Calculated properties

According to r²SCAN, Hf2CH2 (P-3m1) has a proportion of the equilibrium crystal habit covered by {0001} faces of 35.1 %.
According to RPBE, a (0 0 1)-oriented surface of B1 Pr1 Ru2 (Pnma, No. 62) (remark: on (001), next to B, Pr and Ru) has a RPBE energy of N2 fragments coadsorbed on neighboring sites of -1.65 eV.
According to PET-MAD, on structures that it relaxed and DFT didn't, the (010) surface of Y2Ni2Bi (Cmmm) (remark: on (010), next to Ni and Y) has a co-adsorption energy of neighbouring H2O fragments from a machine-learning interatomic potential at its own optimised geometries of -2.16 eV.
At the r²SCAN level, Mo1 Ni1 P8 (P-31c, No. 163) shows a net magnetic moment μ of 0.00 Bohr magnetons per atom.
At the HSE06 level, ordered In1.75Ga0.25Se5 (Cm, No. 8) shows a computed E_g (with SOC) of 1.69 eV.
At the r²SCAN level, a (1 0 0)-oriented surface of rock-salt LaP (Fm-3m, No. 225) shows an E_surf of 0.67 J/m².
According to HSE06, as a correction to r²SCAN+rVV10, a (0001)-oriented surface of Br2 Mg2 Te1 (R-3m, No. 166) has a HSE06 ionisation potential (IP) of 5.42 eV and a HSE06 electron affinity of the most stable surface of 3.25 eV.
At the r²SCAN level, Ca1 Li2 (Fd-3m, No. 227) shows a lowest antisite pair formation energy of 0.55 eV.
At the r²SCAN level, a (1 1 1)-oriented surface of B1 Ni1 (Cmcm, No. 63) (remark: on (111), S next to B and Ni, H to Ni) shows a dissociation barrier of adsorbed H2S (r2SCAN) of 0.46 eV and an E_TS(H2S dissociation, r²SCAN) of -0.021 eV.
At the HSE06 level, Ca3 N1 P1 (Pm-3m, No. 221) shows an average volume per atom of 20.8 Å3/atom. In experiments on it, the volume is 21.16 Å³/atom (diffraction).
At the r²SCAN level, Mg2 O7 V2 (C2/c, No. 15) shows an electronic part of the relative permittivity at the r²SCAN level of 3.36.
At the r²SCAN+rVV10 level, Heusler Co2ZrAl shows a crystal density of 7.04 g/cm^3, an E_hull (compound itself excluded from the hull) of -86 meV atom⁻¹, an E_coh of 5.44 eV atom⁻¹ and a density of states at the Fermi energy of 0.24 per eV per atom.
At the r²SCAN level, a (0 2 1)-oriented surface of N48 Ni1 W7 Zr24 (Cm, No. 8) (NM calculation) shows an E_surf of 1.03 J/m².
According to r²SCAN, Cu8AuGa7O16 (P1) has an average volume per atom of 12.5 Å3/atom.
At the r²SCAN+rVV10 level, Y26S27 (Fm-3m) (no spin) shows an average volume per atom of 21.3 Å3/atom.
According to r²SCAN+rVV10, Sc6GaTe3S2 (C2/m) has a computed band gap of 0.00 eV.
At the r²SCAN level, Ba6 Mg23 (Fm-3m, No. 225) shows a modulus of elasticity in shear of 18 GPa and a Young's modulus (Y) of 43 GPa.
At the r²SCAN level, a (4 2 -1)-oriented surface of Ag4 In3 O32 Sb1 Se8 (C2/m, No. 12) shows an E_surf of 0.36 J/m².
At the r²SCAN level, Cu4 Ge6 Zr3 (I4/mmm, No. 139) shows a crystal density of 7.67 g/cm^3, an E_hull (compound itself excluded from the hull) of 17 meV atom⁻¹, an E_coh of 4.75 eV atom⁻¹ and a density of states at the Fermi energy of 0.23 per eV per atom.
According to r²SCAN, AlB2-type BeB2 has a crystal density of 2.38 g/cm^3, an E_hull (compound itself excluded from the hull) of 253 meV atom⁻¹, an E_coh of 5.25 eV atom⁻¹ and a density of states at the Fermi energy of 0.15 per eV per atom. In the lab, BeB2 (phase not stated) shows a density of 2.42 g/cm³ (pycnometry).
According to r²SCAN, a (0 0 1)-oriented surface of Ba3 N8 O8 Si8 Sr1 (P1, No. 1) has an E_surf of 0.73 J/m².
At the r²SCAN+U level, Lu2 Mn2 O7 (Fd-3m, No. 227) shows a net magnetic moment μ of 0.55 Bohr magnetons per atom. Experiment gives it a saturation moment per atom of 0.4727 μB (powder, 5 K, magnetization versus field).
At the r²SCAN+rVV10 level, Cu2 Si1 Te3 (Imm2, No. 44) shows a modulus of elasticity in shear of 28 GPa and a Young's modulus (Y) of 72 GPa.
According to HSE06, ZnAl2GeN4 (Pmn21) has a computed band gap of 4.42 eV.